First-principles data

GLLB-SC predicts that orthorhombic ZnSiN$_2$ in Pna2$_1$ (uniaxial strain ∥ [001]: -3%) has a m$_e$* of 0.34 m₀. SevenNet-l3i5 (machine-learned potential) predicts that Sr$_2$TiTaSe$_6$ in P4/mmm has a V/N of 26 Å³/atom. SevenNet-0+D3(BJ) (machine-learned potential) gives In2GaAlN4 in P3m1 (at 9 GPa) a V/N of 13 Å³/atom. Measurements on unstrained NaOH (P21/m) find a volume of 10.98 Å³/atom (diffraction). DFT-PBE predicts that alpha-NaOH (uniaxial strain ∥ [010]: -1.5%) has a V/N of 11 Å³/atom. optB86b-vdW predicts that W$_3$SnS$_8$ in Imm2 has a theoretical E$_{gap}$ of 0.0 eV. GFN1-xTB (tight binding) predicts that SnSi3 in P3m1 (remark: without LO-TO splitting) has a highest optical phonon frequency at Γ of 448 cm^-1. MACE-MPA-0 (machine-learned potential) predicts that Zr2CO in R-3m (remark: without LO-TO splitting) has a highest optical phonon frequency at Γ of 531 cm^-1. optB88-vdW predicts that TaWSSe$_3$ in P3m1 (remark: doubtful: it includes the strain energy of another functional's geometry) has a ΔH$_f$ of -0.8 eV atom⁻¹. vdW-DF-C09 predicts that ordered Ta$_{0.75}$Nb$_{0.25}$NO in Cm has a ΔH$_f$ of -2.2 eV atom⁻¹. DFT-PBE predicts that SnTe$_2$ in Fd$\bar{3}$m has a V/N of 34 Å³/atom. BLYP predicts that Co$_2$Pt$_2$PdNi in C2/m (biaxially strained by -0.5% in the (001) plane) has a density of states within about 0.2 eV of the Fermi energy of 1.093 states/eV per atom, a spin polarization near the Fermi level of -62.37 % and a maximum site-projected spin moment of 1.897 μB. Tersoff (force field) gives CSi7 in Pm (-4.5% uniaxial strain along [100]) an elastic strain energy of 23.03 meV per atom and a uniaxial stress σ (positive in tension) of -9.591 GPa.